Simulation summary

HSEsol run on CsLi3TiS4 (space group P21/m) finished: calculated E_gap = 3.43 eV
r2SCAN+rVV10 run on CuLaSiTe4 (space group Ama2, #40), ISPIN = 1 finished: calculated E_gap = 0.90 eV
r²SCAN run on BaHfSnTe5 (space group P-1) finished: calculated E_gap = 0.43 eV
HSE run on IrTl6O12 (space group R-3, #148) finished: calculated E_gap = 0.74 eV
GGA-PBEsol run on Al4Cr4V3Nb (space group P-3m1, #164) finished: calculated E_gap = 0.00 eV
r2SCAN+U+rVV10 run on Co2SnO5 (space group C2/c), no spin finished: calculated E_gap = 1.91 eV
r2SCAN+rVV10 run on Au5Fe2As3 (space group Cmc21, #36) finished: calculated E_gap = 0.00 eV
HSE run on Al3YO6 (space group C2/c, #15) finished: calculated E_gap = 6.25 eV
r2SCAN+rVV10 run on MoCrO5 (space group P-1, #2) finished: calculated E_gap = 0.43 eV
r2SCANh run on Fr3TeO3At (space group P3, #143) finished: calculated E_gap = 4.40 eV
r²SCAN run on AlCo3Fe4 (space group P4/mbm, #127) finished: calculated E_gap = 0.00 eV
r2SCAN+U run on Fe3CuO5 (space group P-62m, #189) finished: calculated E_gap = 2.00 eV
r²SCAN run on RuY3GdI5 (space group P1, #1) finished: calculated E_gap = 0.00 eV
r²SCAN run on MoScAgO5 (space group Pna21, #33) finished: calculated E_gap = 2.65 eV
DD-r2SCANH with spin-orbit coupling run on Al2Ga4Te3S3 (space group Cm, #8) finished: calculated E_gap = 1.33 eV
r2SCAN+rVV10 run on CoFe3Ge2 (space group P3m1, #156) finished: calculated E_gap = 0.00 eV
r²SCAN run on Y5Si2 (space group C2/m), no spin finished: calculated E_gap = 0.00 eV
r²SCAN run on CuCoVTiCa (space group P3m1, #156) finished: calculated E_gap = 0.00 eV
r²SCAN run on CaRuSiSe5 (space group P21) finished: calculated E_gap = 1.06 eV
r²SCAN run on scandium arsenate (space group I41md, #109) finished: calculated E_gap = 1.48 eV
G0W0 with spin-orbit coupling run on silver niobate (space group Pm-3m, #221) finished: calculated E_gap = 2.68 eV [measured: AgNbO3 (Pbcm): band gap = 2.8 eV (polycrystal, UV-vis absorption)]
HSE run on Ta2ZnCaKN5 (space group Cc, #9) finished: calculated E_gap = 3.58 eV
HSE run on SrSiB2O6 (space group P1, #1) finished: calculated E_gap = 7.31 eV
r²SCAN run on Cu2SiO4 (space group P2/c, #13) finished: calculated E_gap = 1.02 eV
r2SCAN+rVV10 run on Nb2RhO7 (space group C2/c, #15) finished: calculated E_gap = 0.00 eV
r²SCAN run on Al14ZnP16 (space group I-42m, #121) finished: calculated E_gap = 0.80 eV
HSE run on TeI2 (space group I41/amd) finished: calculated E_gap = 1.15 eV
HSE run on NbAg2SbO6 (space group C2, #5) finished: calculated E_gap = 2.49 eV
HSE run on scandium phosphide (space group P63/mmc, #194) finished: calculated E_gap = 0.00 eV [measured: ScP (Fm-3m): band gap = 1.1 eV]
HSE run on phosphorus oxynitride (space group I212121, #24) finished: calculated E_gap = 6.69 eV
HSE run on Cu2Ag2O3 (space group I41/amd, #141) finished: calculated E_gap = 2.31 eV [measured: Cu2Ag2O3 (I41/amd): optical gap = 2.2 eV (direct, RF sputtered film)]
HSE run on Mg3Na2F8 (space group C2/m, #12) finished: calculated E_gap = 9.01 eV